First-principles data

According to DFT (PBE), rhombohedral GaInLa2O6 (R3) has a calculated minimum direct band gap of 3.851 eV. At the PET-MAD-S 1.6 (machine-learned potential) level, zinc-blende Si0.5Sn0.5 shows a structural energy difference relative to the Cm form of 20.68 meV atom⁻¹. At the DFT (PBE) level, monoclinic ZnCdPb6Se8 (P2/m) (biaxial ε∥ = -3%, (001) plane) shows an E_strained − E_unstrained of 10.45 meV atom⁻¹ and a direction-averaged in-plane stress σip (positive for tension) of -2.046 GPa. According to DFT (PBE), trigonal ScYN2 (P3m1) (+3% strain along the [0001] axis, no transverse cell relaxation) has an average nearest-neighbor distance of 2.366 Å, a distance from nitrogen to the closest atom in its first coordination shell of 2.334 Å and a largest N–ligand distance in the first coordination shell of 2.430 Å. When unstrained MnV (Pm-3m) is measured, the volume is 12.19 Å³/atom (diffraction). At the PET-OMat-S (machine-learned potential) level, B2 MnV (biaxial ε∥ = -2%, (001) plane) shows an average volume per atom of 12 A^3/atom. At the DFT (r2SCAN) level, VO2 (I41/a) (on the lattice of NbO2) shows a highest spin magnetic moment among all atomic sites of 0.840 μB. Experiment gives Ag (cubic close-packed, Fm-3m) a density of 10.5 g/cm³. According to DFT (r2SCAN), body-centered cubic silver has a mass density of 10.24 g/cc, an average nearest-neighbor distance of 2.832 Å, a cell length a of 3.271 Å and a closest interatomic contact involving silver of 2.832 Å. In the lab, ZrO2 (tetragonal, P42/nmc) shows a refractive index of 2.05 (film, visible region, approximate). In the lab, unstrained ZrO2 (tetragonal, P42/nmc) shows an electronic permittivity of 4.9 (orientation average). According to DFT (PBEsol), ZrO2 (P42/nmc) (+2.4% uniaxial strain along [110]) has a min. optical phonon freq. at Γ (imag. as negative) of 87.18 cm^-1, an average ε∞ of 5.612 and a n∞ (orientational average) of 2.369. According to PW91, rhombohedral NbFe3Li3O8 (R-3m) has a calculated bandgap of 0.0 eV. According to DFT (PBEsol), tetragonal SnSrP (P4/nmm) has a formation energy from the elements of -0.8 eV/atom. According to DFT (PBEsol), body-centered cubic ruthenium has a DOS within ~0.2 eV of EF of 1.900 states/eV per atom and a mean Fermi velocity ⟨vF⟩ of 3.810 10⁵ m/s. In the lab, TiO2 (anatase, I41/amd) shows a refractive index of 2.554 (at 589 nm). In the lab, TiO2 (phase not stated) shows a size of the birefringence of 0.287 (single crystal). In the lab, TiO2 (rutile, P42/mnm) shows an electronic permittivity of 7.33 (low temperature). According to DFT (PBE), trigonal titanium dioxide (P3221) has a min. optical phonon freq. at Γ (imag. as negative) of 20.42 cm^-1, an average ε∞ of 3.657, a n∞ (orientational average) of 1.912 and a birefringence (ne − no) of 0.036. At the DFT (PBE) level, trigonal ordered MnS0.5Se0.5 (P3m1) (biaxial ε∥ = +1.6%, (10-10) plane) (remark: not the ground state; doubtful) shows a DOS within ~0.2 eV of EF of 0.308 states/eV per atom and a spin polarization near EF of -36.31 %. According to PET-MAD-S 1.6 (machine-learned potential), tetragonal ordered Nb0.4Ta0.6 (I4/mmm) has a formation energy from the elements of 0.0 eV/atom. At the optB88-vdW level, tetragonal Nb2PbSrO6 (P4/mmm) (remark: doubtful: it includes the strain energy of another functional's geometry) shows a formation energy from the elements of -2.8 eV/atom. At the PET-MAD-S 1.6 (machine-learned potential) level, trigonal ordered Sn1.5Ge0.5C (P3m1) (biaxial ε∥ = -1.2%, (0001) plane) shows an E_strained − E_unstrained of 3.162 meV atom⁻¹ and a direction-averaged in-plane stress σip (positive for tension) of -2.178 GPa. Experiment gives Ag2SrSi2 (I4/mmm) at ambient pressure a = 4.383, c = 10.464 Å (X-ray powder diffraction). Experiment gives Ag2SrSi2 (ThCr2Si2 type, I4/mmm) at ambient pressure a density of 5.94 g/cm³ (X-ray density, X-ray diffraction). At the DFT (PBE) level, tetragonal Ag2SrSi2 (I4/mmm) (under an applied pressure of 4 GPa) shows a cell length a of 4.335 Å, a unit-cell edge length c of 10.39 Å, a mass density of 6.111 g/cc, an average nearest-neighbor distance of 2.621 Å, a distance from silver to the closest atom in its first coordination shell of 2.604 Å and a largest Ag–ligand distance in the first coordination shell of 2.604 Å. At the DFT (PBE) level, rhombohedral magnesium metasilicate (R3c) (biaxially strained by +2.4% in the (0001) plane, cell otherwise fixed) shows an orientationally averaged effective hole mass (harmonic average) of 1.886 mₑ, an E_strained − E_unstrained of 16.57 meV atom⁻¹ and a direction-averaged in-plane stress σip (positive for tension) of 12.63 GPa. At the SevenNet-0+D3(BJ) (machine-learned potential) level, orthorhombic Ca2OCl2 (Cmmm) shows a min. optical phonon freq. at Γ (imag. as negative) of -56.16 cm^-1. According to hybrid DFT (HSE06), rhombohedral yttrium orthoaluminate (R32) (uniaxially strained by +1.2% along [1-100]) has a calculated bandgap of 5.8 eV. Experiment gives NiCO3 (R-3c) a volume of 8.98 Å³/atom (diffraction). At the DFT (PBE) level, rhombohedral nickel carbonate (R-3c) (treated as non-magnetic) shows an average volume per atom of 9 A^3/atom. At the AM05 level, orthorhombic hafnium silicate (Ima2) (uniaxially strained by -0.5% along [100]) shows an electron effective mass m* of 2.30 mₑ. At the DFT (PBEsol) level, Mn2FeCo (P4/mmm) (+1% uniaxial strain along [001]) (remark: doubtful) shows an electronic DOS g(EF) of 0.894 states/eV per atom. At the DFT (PBE) level, tetragonal Al3Ag (P4/mmm) (biaxial ε∥ = -2%, (001) plane) shows an average volume per atom of 16 A^3/atom.